DFT results

CaO (at 8 GPa) was studied in PBEsol, where its atomic volume equals 12.8 Å^3/atom. In experiments on CaO (Fm-3m) at ambient pressure, the volume is 13.94 Å³/atom (298 K, diffraction).
Within PET-OMat-S (machine-learned potential), 6H-SiC (space group P63mc) is found to have an atomic volume of 10.5 Å^3/atom. In the lab, it shows a volume of 10.36 Å³/atom (6-layer polytype, diffraction).
Within AM05, CuAu-ordered GaInP₂ (+2% biaxial strain in the (001) plane) is found to have an atomic volume of 23.2 Å^3/atom.
Within PBE, chalcopyrite AgAlS2 (space group I-42d) is found to have an atomic volume of 21.7 Å^3/atom. As measured, it has a volume of 20.80 Å³/atom (diffraction).
Pt was studied in PBEsol, where its atomic volume equals 15.0 Å^3/atom. Measurements on it find a volume of 15.08 Å³/atom (diffraction).
Within PET-OMAD-S (machine-learned potential), ZrTe (space group P-6m2) is found to have an atomic volume of 23.4 Å^3/atom. Measurements on it find a volume of 23.63 Å³/atom (diffraction).
ZnSiN₂ (space group R3m, no. 160) (+1.5% biaxial strain in the (0001) plane) was studied in vdW-DF, where its atomic volume equals 11.4 Å^3/atom.
InScN₂ (space group P3m1, no. 156) (+3.6% biaxial strain in the (0001) plane) was studied in PBEsol, where its atomic volume equals 13.6 Å^3/atom.